## SnC2O4 (C2/c)
LDA results
calculated largest gap near EF: 2.432 eV
calculated energy of the lowest unoccupied state relative to the highest occupied state: 2.432 eV

## hexagonal MgCdZnO3 (P63mc), V_{Zn}⁰, 48-atom cell
r2SCAN results
calculated largest gap near EF: 0.855 eV
calculated energy of the lowest unoccupied state relative to the highest occupied state: 0.000 eV

## monoclinic Ca5ZnO6 (C2/m)
r2SCAN results
calculated largest gap near EF: 4.182 eV
calculated energy of the lowest unoccupied state relative to the highest occupied state: 4.182 eV

## monoclinic Pb6Sn2Se7Te (Pm), Sn_{i}⁰, 32-atom cell
LC-ωPBE results
remark: doubtful
calculated largest gap near EF: 4.471 eV
calculated energy of the lowest unoccupied state relative to the highest occupied state: 4.471 eV

## Ag2ZnSnS4 (I-42m), O substituting for S, 1 in 16
HSE06 results
calculated largest gap near EF: 1.208 eV
calculated energy of the lowest unoccupied state relative to the highest occupied state: 1.208 eV

## rocksaline MgMoN2, Sc_{Mg}, 12.5% Sc
DD-PBE0 results
remark: doubtful
calculated largest gap near EF: 0.691 eV
total spin moment per cell: 0.500 μ_B
maximum local spin moment: 0.063 μ_B

## cubic BaLa2O4 (Fd-3m)
evGW@r2SCAN results
calculated largest gap near EF: 5.228 eV
calculated energy of the lowest unoccupied state relative to the highest occupied state: 5.228 eV

## rhombohedral MgZn6O7 (R3m)
SOGGA results
calculated largest gap near EF: 0.725 eV
calculated energy of the lowest unoccupied state relative to the highest occupied state: 0.725 eV

## cubic CsRbHgTe (F-43m), Cs_{Rb}⁰, 32-atom cell
HSE06 results
calculated largest gap near EF: 2.523 eV
calculated energy of the lowest unoccupied state relative to the highest occupied state: 2.523 eV

## rhombohedral InAl3P4 (R3m), In_{P}⁰ (site 1 of 4), 32-atom cell
LAK results
calculated largest gap near EF: 0.297 eV
calculated energy of the lowest unoccupied state relative to the highest occupied state: 0.000 eV

## rhombohedral LaFe3B4O12 (R32), S_{O} (site 3 of 3), 8.33% S
HSE06 results
remark: not the ground state
calculated largest gap near EF: 2.647 eV
calculated energy of the lowest unoccupied state relative to the highest occupied state: 2.647 eV
total spin moment per cell: 15 μ_B
maximum local spin moment: 4.189 μ_B

## triclinic CuIn2Se3Cl (P1), V_{In}⁰ (site 2 of 2), 35-atom cell
RS-DDH results
remark: doubtful
calculated largest gap near EF: 1.221 eV

## monoclinic gallium(III) selenide, Cu_{Ga} (site 2 of 2), 1 in 12
HSE06 results
calculated largest gap near EF: 1.403 eV
calculated energy of the lowest unoccupied state relative to the highest occupied state: 0.000 eV
measured: undoped Ga2Se3 (β, Cc): band gap = 1.96 eV (300 K, indirect, electroabsorption)

## trigonal Ba3SSe2 (P-3m1), N_{S}, 1 in 4
HSE06 results
calculated largest gap near EF: 2.039 eV
calculated energy of the lowest unoccupied state relative to the highest occupied state: 2.039 eV
total spin moment per cell: 1 μ_B
maximum local spin moment: 0.577 μ_B

## orthorhombic Ga3AlN4 (Fmm2), Al_{Ga}⁰ (site 1 of 3), 32-atom cell
HSE06 results
calculated largest gap near EF: 3.703 eV
calculated energy of the lowest unoccupied state relative to the highest occupied state: 3.703 eV
measured: Ga3AlN4 (alloy, P63mc): band gap = 3.95 eV (film, 106 nm, 300 K, spectroscopic ellipsometry)

## delafossite AgAlO2 (R-3m)
HSE06 results
calculated largest gap near EF: 2.810 eV
calculated energy of the lowest unoccupied state relative to the highest occupied state: 2.810 eV
measured: band gap = 3.2 eV (3-layer polytype, powder, diffuse reflectance)

## 15R-silicon carbide
LDA (VWN) results
calculated largest gap near EF: 1.908 eV
calculated energy of the lowest unoccupied state relative to the highest occupied state: 1.908 eV
measured: band gap = 2.9 eV (15R, 300 K)

## TlMnAsI6 (P312), neutral I vacancy, 27-atom cell
PBEsol results
calculated largest gap near EF: 0.465 eV
calculated energy of the lowest unoccupied state relative to the highest occupied state: 0.465 eV

## tetragonal ScAgCr2O8 (I-4m2), vanadium substitutional on Cr (site 2 of 2), 1 in 6
HSE06 results
calculated largest gap near EF: 1.165 eV
calculated energy of the lowest unoccupied state relative to the highest occupied state: 0.040 eV
total spin moment per cell: 1 μ_B
maximum local spin moment: 0.317 μ_B

## tetragonal YScAs2O8 (I-4m2)
PBEsol results
calculated largest gap near EF: 3.825 eV
calculated energy of the lowest unoccupied state relative to the highest occupied state: 3.825 eV

## monoclinic Zn6SeTe5 (Cm), Al_{Zn} (site 3 of 6), 1 in 18
PBEsol results
calculated largest gap near EF: 0.914 eV
calculated energy of the lowest unoccupied state relative to the highest occupied state: 0.000 eV

## rhombohedral KScTl2I6 (R3), Te_{I} (site 1 of 2), 1 in 18
r2SCAN results
calculated largest gap near EF: 1.456 eV
calculated energy of the lowest unoccupied state relative to the highest occupied state: 0.687 eV

## monoclinic Ba2GeAs2 (P21/c), Si_{As} (site 2 of 2), 1 in 16
HSE06 results
remark: doubtful: a hybrid seldom loses a moment, so this one has probably kept a false state from its start
calculated largest gap near EF: 0.618 eV
calculated energy of the lowest unoccupied state relative to the highest occupied state: 0.000 eV
total spin moment per cell: 0.000 μ_B
maximum local spin moment: 0.000 μ_B

## alpha-cristobalite beryllium fluoride
evGW0@r2SCAN results
calculated largest gap near EF: 13.71 eV
calculated energy of the lowest unoccupied state relative to the highest occupied state: 13.71 eV